DFT-PBE predicts that MoMn3O8 in P2/m has a net spin moment of 0.3 μB/atom. rev-vdW-DF2 gives CdI2-type iron(II) iodide (uniaxial [11-20] strain of +2%, laterally clamped) a net spin moment of 0.0 μB/atom. rVV10 gives manganese(II) chloride (MnCl2) in P-3m1, trigonal (remark: not the ground state) a net spin moment of 1.7 μB/atom. DFT-PBE gives Mn2NiHgAl4 in Pmmm, orthorhombic (at the lattice parameters of Mn2NiZnAl4) a net spin moment of 0.5 μB/atom. AM05 predicts that OsFe2Pt in P4/mmm, tetragonal has a net spin moment of 0.0 μB/atom. DFT-r2SCAN gives Cr4Ir2O9F2 in C2/m, monoclinic a net spin moment of 0.6 μB/atom. DFT-r2SCAN gives Mn3FeP4O16 in Pm, monoclinic a net spin moment of 0.0 μB/atom. DFT-r2SCAN predicts that Li4NiF7 in Pmn2_1, orthorhombic has a net spin moment of 0.0 μB/atom. DFT-r2SCAN gives LiMnRhO4 in Imma, orthorhombic (uniaxial [100] strain of +2%, laterally clamped) a net spin moment of 0.4 μB/atom. In the lab, unstrained FeCoPtNi (alloy, Fm-3m) shows a saturation moment per atom of 1.452 μB (50 K, isothermal magnetization). DFT-PBEsol predicts that FeCoPtNi in Pmmm (+2% uniaxial strain along [010]) has a net spin moment of 1.4 μB/atom. PBE+U gives Cs2Sc2Co2O7 in C2/m, monoclinic a net spin moment of 0.0 μB/atom. PBE+D2 predicts that Li2Fe3TeO8 in P6_3mc, hexagonal ((0001)-plane biaxial strain: +4.5%) has a net spin moment of 1.0 μB/atom. DFT-r2SCAN gives Bi2RuFeO6 in R3, rhombohedral ((0001)-plane biaxial strain: +1%) a net spin moment of 0.5 μB/atom. DFT-PBE gives NbMoCo6 in P-6m2, hexagonal (uniaxial [11-20] strain of -3.6%, laterally clamped) (remark: doubtful) a net spin moment of 0.2 μB/atom. As measured, Fe0.25Pt0.75 (alloy, Fm-3m) at ambient pressure has a saturation moment per atom of 0.94 μB (4.2 K, magnetization). DFT-r2SCAN predicts that FePt3 in P4/mmm (at 1.5 GPa) has a net spin moment of 0.0 μB/atom. DFT-r2SCAN gives CoCu in Pm-3m, cubic a net spin moment of 0.9 μB/atom. DFT-PBE predicts that Cs2MoNaF6 in Fm-3m, cubic ((111)-plane biaxial strain: -2.4%) has a net spin moment of 0.3 μB/atom. DFT-r2SCAN gives CsMn2P2 in I4/mmm (spins alternating (110) planes) a net spin moment of 0.0 μB/atom. DFT-PBEsol gives Fe2Pd in I4/mmm, tetragonal a net spin moment of 1.9 μB/atom. DFT-PBEsol predicts that Fe3CoPdNi in Cm, monoclinic (uniaxially strained by -1.2% along [001]) has a net spin moment of 1.7 μB/atom. DFT (LDA) gives TaV3O8 in Amm2, orthorhombic a net spin moment of 0.3 μB/atom. DFT-PBEsol gives ZrVN2 in P4/mmm, tetragonal (remark: not the ground state) a net spin moment of 0.3 μB/atom. DFT (LDA) gives NaCl-type cerium phosphide a net spin moment of 0.5 μB/atom. DFT (LDA) predicts that Ba2CuTeO6 in I4/mmm, tetragonal has a net spin moment of 0.1 μB/atom. DFT-PBE predicts that Co2PdPtCu4 in P4mm, tetragonal ((001)-plane biaxial strain: -0.75%) has a net spin moment of 0.5 μB/atom. When unstrained MnSi (B20, P213) is measured, the saturation moment per atom is 0.2 μB (spontaneous moment per Mn; helimagnetic in zero field). DFT (LDA) predicts that B20 manganese monosilicide in P2_13, cubic (uniaxially strained by -1.2% along [110]) has a net spin moment of 0.5 μB/atom. vdW-DF predicts that CuScAsCl in R3m has a net spin moment of 0.0 μB/atom. DFT-PBE predicts that Fe2CoNiB4 in Pm, monoclinic ((001)-plane biaxial strain: -1%) has a net spin moment of 0.2 μB/atom. DFT-PBE gives CrMoN2 in R-3m (remark: not the ground state) a net spin moment of 0.7 μB/atom. DFT-PBE predicts that Cr2Ni12P7 in P-6, hexagonal has a net spin moment of 0.2 μB/atom. DFT-PBE predicts that NbCoSi in Pnma, orthorhombic has a net spin moment of 0.0 μB/atom. DFT-PBE predicts that FeCoPd in P3m1, trigonal has a net spin moment of 1.6 μB/atom.